DFT results

Task: estimate the r2SCAN result for germanium substituting for aluminum in Ti₃Cu₄Al (space group Pmm2) (1 of 4 replaced).
Answer: DOS near EF (about ±0.4 eV) 0.590 states/eV per atom

Q: What does HSE06 give for Cd substituting for Si in Si2N2O (space group Cmc21) (1 in 16)?
A: The substitutional energy is 9.61 eV.

Q: What does optB88-vdW give for the (10-10) surface of BaRh2In (space group P63/mmc) (8.0 Å film) (remark: doubtful: it includes the strain energy of another functional's geometry)?
A: The surface energy is 1.47 J m-2.

Q: What does PET-OMat-S (machine-learned potential) give for Co4Pd5Ni4 (space group I4/m)?
A: The compression modulus is 169 GPa.

Task: estimate the HSE06 result for a neutral O vacancy (next to 4 Ca and 2 Sr) in SrCaO2 (space group P4/mmm) (32-atom cell).
Answer: calculated largest energy gap near the Fermi level 3.090 eV and calculated energy separation between the highest filled and lowest empty states 1.403 eV

Q: What does LC-ωPBE give for Li₄Ba₂SrCaBi₄ (space group C2/m)?
A: The G_Hill is 26.67 GPa, the Hill-averaged Young's modulus is 63.63 GPa, the highest Gamma-point phonon wavenumber of the calculated cell is 381.9 1/cm, the mixing enthalpy with respect to P3̄m1 Li₂BaSrBi₂ and P3̄m1 Li₂BaCaBi₂ is 6.678 meV/atom, the polycrystalline Poisson's ratio ν (Hill average) is 0.193 and the longitudinal sound velocity vl (polycrystalline) is 3.438 km/s.

Q: What does HSE06 give for LiZnPO₄ (space group I4̄)?
A: The average volume per atom is 12.0 Å^3/atom.
Experiment gives LiZnPO4 (Cc) a volume of 11.97 Å³/atom (diffraction).

Task: estimate the r²SCAN+rVV10 result for copper substituting for cobalt in Mn₂CoGa (space group F4̄3m) (1 of 8 replaced).
Answer: DOS near EF (about ±0.4 eV) 0.324 states/eV per atom, spin polarization P close to the Fermi level 18.03 %, total magnetization of the cell 66 μ_B and largest on-site spin moment 3.764 μ_B

Q: What does r2SCAN give for neutral antisite vanadium on the niobium sublattice (site 1 of 2) in Ta₄Nb₃VC₈ (space group P2/m) (simulation box of 32 atoms)?
A: The average outward relaxation of the first-neighbor shell around the defect is -0.039 Å and the maximum host-atom displacement is 0.042 Å.

Task: estimate the HSE06 result for the (010) surface of Ru4Ni (space group Immm) (3.7 Å film) (remark: doubtful: it includes the strain energy of another functional's geometry).
Answer: surface energy 3.07 J m-2

Q: What does PBEsol give for the (010) surface of CdHg2Se3 (space group Cc) (13.0 Å film)?
A: The valence band maximum below the vacuum level is 5.32 eV.

Task: estimate the PBEsol result for AuSn₅Sb₄ (space group I4/mmm) (remark: without LO-TO splitting).
Answer: highest optical phonon frequency at Γ 135 1/cm

Q: What does rev-vdW-DF2 give for Ge₄Te₃SSe₄ (space group P1)?
A: The harmonic mean of the directional hole effective masses is 1.307 m₀.

Task: estimate the r2SCAN result for the (010) surface of Ga₅P₃As₂ (space group Cm) (5.9 Å thick).
Answer: calculated bandgap energy 0.61 eV
Measurements on bulk GaAs0.4P0.6 (alloy, F-43m) find a band gap of 2.1 eV (300 K).

Q: What does TPSS give for the (010) surface of Pb3SSe2 (space group P21/m) (4.3 Å film)?
A: The E_vac − E_CBM is 3.02 eV.

Task: estimate the LDA result for InAlTe₂ (space group R3m) (remark: doubtful: it includes the strain energy of another functional's geometry).
Answer: E_f -0.28 eV atom⁻¹